DFT results

When Co2HfSi2 (I4/mmm) (+1.2% shear strain between [100] and [001]) is calculated with DFT (PBEsol) (remark: without LO-TO splitting), the ω$_{max}$(Γ) is 533 cm⁻¹.

We ran PET-OMAD-S (machine-learned potential) on Zr$_2$HfN (zirconium hafnium nitride) (P6$_3$/mmc) (remark: without LO-TO splitting) and found that its ω$_{max}$(Γ) is 499 cm⁻¹.

When K3F2Br (Immm) (+4.5% uniaxial strain along [100], other dimensions held) is calculated with DFT (PBEsol), the lowest zone-center optical phonon frequency (negative if imaginary) is 43.62 cm⁻¹, the ε$_∞$ (isotropic average) is 2.228 and the directionally averaged long-wavelength refractive index is 1.493.

When MgLaGa$_2$ intermetallic (P4/mmm) is calculated with MACE-MPA-0 (machine-learned potential), the V/N is 24 Å³/atom.

We ran DFT (PBEsol) on HfGeN2O (I4mm) and found that its bulk modulus is 147 GPa.

When AgNaCdSiS$_4$ (I$\bar{4}$) is calculated with MACE-MPA-0 (machine-learned potential), the enthalpy of formation is -0.7 eV/atom.

We ran SCAN on ZrRh$_2$Ag intermetallic (P4/mmm) (remark: doubtful: it includes the strain energy of another functional's geometry) and found that its enthalpy of formation is -0.6 eV/atom.

In experiments on TaPt3 (Pmmn), the volume is 15.39 Å³/atom (diffraction). When TaPt$_3$ intermetallic (P4/mmm) is calculated with HSE06 hybrid DFT, the V/N is 16 Å³/atom.